According to PBEsol, MnCo4Ni3 intermetallic (P-4m2) (+2% [001] uniaxial strain) has a magnetization M of 1.44 μ_B/atom.
According to PET-OMat-S (machine-learned potential), Co3PtSi4 (R3) has a V/N of 11.8 Å^3/atom.
At the r2SCAN+D3(BJ) level, Sn2ZnO3 (Cmm2) (at 6 GPa) shows a V/N of 14.8 Å^3/atom.
According to PBEsol, CsRbScTlCl6 (F-43m) has a calculated band gap of 3.18 eV.
At the SevenNet-l3i5 (machine-learned potential) level, Ag6SnSb (Pmm2) (+2% biaxial strain in the (001) plane) shows a V/N of 19.9 Å^3/atom.
According to PET-MAD-S 1.6+D3(BJ) (machine-learned potential), ordered In0.4Ga0.6P (C2) has a ΘD (elastic) of 362.4 K.
According to SevenNet-l3i5 (machine-learned potential), Co15Al4 (P4/mmm) has a C44 of 96.50 GPa and a VRH Poisson's ratio of 0.354.
At the PBE+U level, rutile-type cobalt difluoride shows a maximum atom-resolved spin moment of 2.684 Bohr magnetons. Measurements on CoF2 (P42/mnm) find an ordered moment of 2.57 μB (rutile, powder, for Co, neutron diffraction).
According to PBE, Sn3As4 (tin arsenide) (P63/m) has a V/N of 33.7 Å^3/atom.
At the r²SCAN level, VTi3Si2Ge2 (Pm) shows a V/N of 14.9 Å^3/atom.
At the HSE06 level, ordered Hf0.5Ti0.5S2 (P2/m) ([010]–[001] shear strain: +1.5%) shows a calculated Eg (direct) of 1.023 eV.
According to PBE+U, NaMnTaO4 (sodium manganese tantalum oxide) (P4122) has a maximum atom-resolved spin moment of 4.600 Bohr magnetons.
At the r2SCAN+D3(BJ) level, ordered In0.5Ga0.5Se (P-6m2) shows an enthalpy of formation of -0.66 eV per atom.
According to PBE, ZrMn6GaSn5 intermetallic (P-6m2) has an enthalpy of formation of -0.12 eV per atom.
At the PBE+D3 level, Sn2GeSi3N8 (Pm) (-3.6% uniaxial strain along [001]) shows a hole effective mass mh* harmonically averaged over directions of 1.551 m0.
According to PBEsol, CdSnSb2 (I-42d) (-1.5% biaxial strain in the (001) plane) has a strain energy of 2.906 meV atom⁻¹ and a mean in-plane stress σ∥ (positive = tensile) of -0.825 GPa.
According to PBEsol, Sn2SiGe3 (P3m1) has a D(E) averaged from about 0.2 eV below to about 0.2 eV above EF of 0.055 states/eV per atom.
At the PBEsol level, Cd2MnTe3 (cadmium manganese telluride) (Cm) shows a distance from cadmium to the closest atom in its first coordination shell of 2.783 Å and a longest Cd bond length in the first coordination shell of 2.806 Å.
At the PBEsol level, HfAuSiP (P4/nmm) shows an enthalpy of formation of -0.51 eV per atom.
At the PBEsol level, rhombohedral Ba2BiTaO6 (biaxially strained by +2% in the (0001) plane) (remark: doubtful) shows a hole effective mass mh* harmonically averaged over directions of 0.435 m0.
According to r²SCAN, Ta3Ge (tantalum germanide) (Pm-3m) has a D(E) averaged from about 0.2 eV below to about 0.2 eV above EF of 0.842 states/eV per atom.
According to rigid-ion Morse (force field), Mg2ZnO3 (magnesium zinc oxide) (P3m1) (P3m1 ordering, 33% unlike pairs) has a V/N of 11.9 Å^3/atom.
According to PBE, orthorhombic LaScO3 (Pnma) (+2.4% biaxial strain in the (001) plane) has a strain energy of 11.38 meV atom⁻¹ and a mean in-plane stress σ∥ (positive = tensile) of 5.555 GPa.
At the LDA level, ordered Ta0.25Nb0.75O2 (Pmmm) (remark: doubtful: it includes the strain energy of another functional's geometry) shows an enthalpy of formation of -3.00 eV per atom.